First-principles data

With r2SCAN+D4, we obtain for cyanospinel potassium tetracyanocadmate a G_iso of 2.80 GPa, a tensile modulus (isotropic) of 7.98 GPa, a ν (polycrystalline) of 0.426, a c11 of 22.9 GPa, a c12 of 15.6 GPa and a c13 of 15.6 GPa.

With optB88-vdW, we obtain for monoclinic silver orthovanadate an E_f of -1.28 eV per atom.

With HSEsol, we obtain for wurtz-kesterite Li2ZnSnSe4 an E_f of -0.93 eV per atom.

In experiments on Ba2InSbSe5 (Cmc21), the volume is 29.56 Å³/atom (153 K, diffraction). Calculations on Ba2InSbSe5 in Cmc2_1 with r2SCAN meta-GGA yield a cell volume per atom of 30.8 A^3/atom.

In experiments on FeOCl (Pmmn), the bulk modulus is 45 GPa (FeOCl type, 6 K, XRD equation of state). With r2SCAN+D3, Reuss's bound, as under hydrostatic pressure, we obtain for iron oxychloride (FeOCl) in Pmmn an incompressibility of 27 GPa.

In experiments on RuS2 (Pa-3), the formation enthalpy is -0.711 eV/atom (298 K). With BEEF-vdW, we obtain for pyrite-type ruthenium disulfide in Pa-3 an E_f of -0.51 eV per atom.

With BEEF-vdW, we obtain for bismuth telluroiodide (BiTeI) in P3m1 a cell volume per atom of 43.4 A^3/atom.

Experimentally, NaSbS2 (C2/c) has a band gap of 1.73 eV (monoclinic, powder, 300 K, UV-Vis diffuse reflectance). With evGW0, we obtain for monoclinic NaSbS2 in C2/c (on the r2SCAN structure) a calculated energy gap of 2.10 eV.

With r2SCAN+D3, we obtain for tetrapotassium hexaniobate (K4Nb6O17) in Pna2_1 (remark: without LO-TO splitting) a highest-frequency Γ mode without LO–TO splitting of 926 cm⁻¹.

With HSE06+D3, we obtain for Ga4SnSe7 in Pc (remark: D3 may have made this false) an E_f of -0.66 eV per atom.

Experimentally, Ca5(BO3)3F (Cm) has a = 8.129, b = 16.051, c = 3.539 Å (diffraction structure determination, on the paper's own axes). With MS2, we obtain for Ca5(BO3)3F in Cm a lattice parameter a of 8.123 angstrom, a unit-cell parameter b of 16.043 angstrom, a cell length c of 3.539 angstrom and a crystallographic angle β of 100.81 °.

Experimentally, PrAlO3 (R-3c) has a volume of 10.78 Å³/atom (diffraction). Calculations on rhombohedral praseodymium aluminate with r2SCAN meta-GGA yield a cell volume per atom of 10.8 A^3/atom.

In the lab, PbVO3Cl (Pnma) shows a band gap of 2.25 eV (powder, diffuse reflectance). Calculations on PbVO3Cl in Pnma with HSE06, corrected for spin-orbit coupling yield a calculated energy gap of 3.41 eV.

In the lab, LaB6 (Pm-3m) shows a bulk modulus of 173 GPa (CaB6 type). With r2SCAN meta-GGA, we obtain for LaB6 in Pm-3m an incompressibility of 180 GPa.

With BLYP, we obtain for YAB (YAB) in R32 an E_f of -2.97 eV per atom.

With DFT (PBEsol), we obtain for alpha-Sb5O7I (remark: it relaxed far from the starting structure) an E_f of -1.23 eV per atom.

As measured, CaH2 (Pnma) has a volume of 12.25 Å³/atom (150 K, diffraction). With DFT (PBEsol), we obtain for cotunnite-type CaH2 in Pnma a cell volume per atom of 11.4 A^3/atom.

With PBE0, we obtain for ZrTe3O8 in Ia-3 a calculated lowest direct bandgap of 5.91 eV.

In experiments on BaMoO4 (I41/a), the optical gap is 4.3 eV (scheelite, powder, solid-state synthesis at 900 C, crystallite size 154 nm, UV-Vis absorption). Calculations on tetragonal barium molybdate with HSE06+D3 yield a calculated lowest direct bandgap of 5.74 eV.

Calculations on strontium thiogallate (SrGa2S4) in Fddd with r2SCAN+rVV10 yield an E_f of -1.39 eV per atom.

In experiments on Sc5Sn3 (P63/mcm), a = 8.35, c = 6.055 Å (diffraction). Calculations on Sc5Sn3 in P63/mcm with vdW-DF3-opt2 yield a lattice parameter a of 8.379 angstrom and a cell length c of 6.035 angstrom.

Experimentally, CuCl (F-43m) has a static permittivity of 7.5 (cubic, point group -43m, 298 K). Calculations on nantokite (copper(I) chloride) with DFT (PBE) yield a static dielectric constant of 9.3.

When Si3N4 (Fd-3m) is measured, the band gap is 5.05 eV (γ, spinel). With B3LYP, we obtain for γ-Si3N4 in Fd-3m a calculated energy gap of 5.27 eV.

In experiments on ScAg (Pm-3m), the formation enthalpy is -52.5 kJ/mol, or -0.272 eV/atom. With HSEsol, we obtain for B2 ScAg in Pm-3m an E_f of -0.29 eV per atom.

When Na2B8O13 (P21/c) is measured, the formation enthalpy is -5902.8 kJ/mol (298 K). Calculations on Na2B8O13 in P21/c with PBE0 yield an E_f of -2.50 eV per atom.

Calculations on gadolinium aluminate perovskite in Pnma with DFT (PBEsol) (remark: on the crystal relaxed again in that) yield a high-frequency dielectric constant ε∞ of 4.57.

With r2SCAN+rVV10, we obtain for post-perovskite calcium iridate a μ_spin(Ir) of 0.41 Bohr magnetons.

Experiment gives V3Ge (Pm-3n) a C44 of 70.66 GPa (A15, single crystal, 77 K). With SCAN, we obtain for A15 V3Ge a c33 of 309 GPa, a c44 of 57.1 GPa and a c66 of 57.1 GPa.

As measured, Na2O (Fm-3m) has a volume of 14.25 Å³/atom (diffraction). Calculations on sodium oxide (Na2O) in Fm-3m with DFT (PBEsol) yield a cell volume per atom of 14.0 A^3/atom.

When KEuPSe4 (P21/m) is measured, a = 6.847, b = 6.952, c = 9.044 Å (crystal structure refinement, on the paper's own axes). With DFT-LDA, we obtain for KEuPSe4 in P2_1/m a lattice parameter a of 6.567 angstrom, a unit-cell parameter b of 6.715 angstrom, a cell length c of 8.793 angstrom and a crystallographic angle β of 108.11 °.

In experiments on Ca (Fm-3m), the bulk modulus is 17 GPa (fcc). Calculations on fcc calcium in Fm-3m with HSE06+D3 yield an incompressibility of 18 GPa.

With PBE+U, we obtain for tantalum nickel sulfide (Ta2NiS5) in Cmcm a cell volume per atom of 22.9 A^3/atom.